First-principles data

crystal	symmetry	system	observed	theory	remark	result
MoTa2V	P4/mmm	-	-	DFT (PBEsol)	without LO-TO splitting	highest-frequency Γ mode without LO–TO splitting 263 cm^-1
Ag2Ba2S5SeY2	Cm	lattice parameters set to Ba2La2Ag2SeS5 values	-	HSE06 hybrid DFT	-	calculated electronic band gap 2.18 eV
Ti4P5	I4/m	-	-	PBEsol+DMFT	-	largest long-lived d-shell local moment in the paramagnetic state 0.066 Bohr magnetons; largest instantaneous d-shell magnetic moment 1.561 Bohr magnetons; mass enhancement factor 1.107
antimonyl bromide	P4/nmm	-	-	PBEsol+U	without LO-TO splitting	highest-frequency Γ mode without LO–TO splitting 476 cm^-1
ZrTe2	R-3m	-1.2% uniaxial strain along [11-20]	unstrained ZrTe2 (P-3m1): density = 6.38 g/cm³	r2SCAN+D3(BJ)	-	length of lattice vector c 20.96 angstrom; ρ_calc 6.044 g/cc; average nearest-neighbor distance 2.898 angstrom; shortest Te–neighbor distance in the first coordination shell 2.898 angstrom; distance from Te to its farthest first-shell neighbor 2.906 angstrom; mean lateral strain ε_lat 0.227 %
LuScZnIn	I4/mmm	-1.5% biaxial strain in the (110) plane	-	r2SCAN meta-GGA	-	lattice strain perpendicular to the (110) planes 1.860 %
InGa2Al2P5	Imm2	on the lattice of InGa2Al2As5	-	DFT (PBEsol)	-	calculated electronic band gap 1.11 eV
NaScAg2Cl6	R3	-0.75% biaxial strain in the (0001) plane	-	HSE06 hybrid DFT	-	calculated electronic band gap 4.34 eV
La4O4Se3	Amm2	-0.8% (010) biaxial strain	-	DFT (PBEsol)	-	lowest optical-branch frequency at the BZ center (negative for an imaginary mode) 30.15 cm^-1
Ge2Si2Sn	Cm	at a pressure of 1.5 GPa	-	r2SCAN meta-GGA	-	cell volume per atom 23.3 Å³ per atom
HgS2Se2Zn3	Pm	uniaxial strain ε = +1% along [100]	-	DD-PBE0+SOC	-	calculated min. direct gap 1.707 eV
HgK2Se4Si	I-42m	+2.4% uniaxial deformation along [001], cell otherwise fixed	-	M11	-	calculated electronic band gap 6.80 eV
Li3AuSe2	R-3c	-	-	DFT (PBEsol)	-	calculated min. direct gap 2.252 eV
RbCsMgBr3Cl	Imm2	-	-	r2SCAN meta-GGA	-	low-frequency dielectric constant 7.1
BCFe2Y2	Imma	-	-	DFT (PBEsol)	-	cell volume per atom 15.0 Å³ per atom
CdGaSbTe	R3m	-	-	DFT (PBEsol)	-	VRH shear modulus G 21.31 GPa; isotropic Young's modulus in the Voigt–Reuss–Hill (VRH) scheme 55.30 GPa; second-order elastic constant C11 75.47 GPa; second-order elastic constant C12 29.49 GPa; second-order elastic constant C13 27.60 GPa; second-order elastic constant C33 90.65 GPa
AgAuHf8Rh2	I4/mmm	-	-	r2SCAN-L	-	cell volume per atom 19.6 Å³ per atom
wurtzite InSb	P63mc	-4.5% biaxial strain in the (0001) plane, other dimensions held	unstrained InSb (zinc blende, F-43m): highest zone-centre phonon = 180 cm⁻¹ (Raman spectroscopy)	PET-OMAD-S (machine-learned potential)	without LO-TO splitting	highest-frequency Γ mode without LO–TO splitting 195 cm^-1
Ba2GeS4	Ama2	lattice parameters set to Ba2SiS4 values	-	r2SCAN meta-GGA	-	average nearest-neighbor distance 2.443 angstrom; mean distance between the germanium site and the 4 closest atoms 2.226 angstrom
powellite (calcium molybdenum oxide)	-	-	volume = 12.98 Å³/atom (diffraction)	optB86b-vdW+U	-	cell volume per atom 13.0 Å³ per atom
Mg2ScCu3	P4/mmm	-	-	r2SCAN meta-GGA	-	cell volume per atom 15.9 Å³ per atom
SrAgSi	P63/mmc	-	-	WC	-	formation energy from the elements -0.39 eV per atom
Cd8S6SeTe	R3m	uniaxial strain ε = -2% along [0001]	-	r2SCAN meta-GGA	-	cell volume per atom 26.7 Å³ per atom
AlTiW2	P42/mmc	-	-	TM	-	cell volume per atom 15.5 Å³ per atom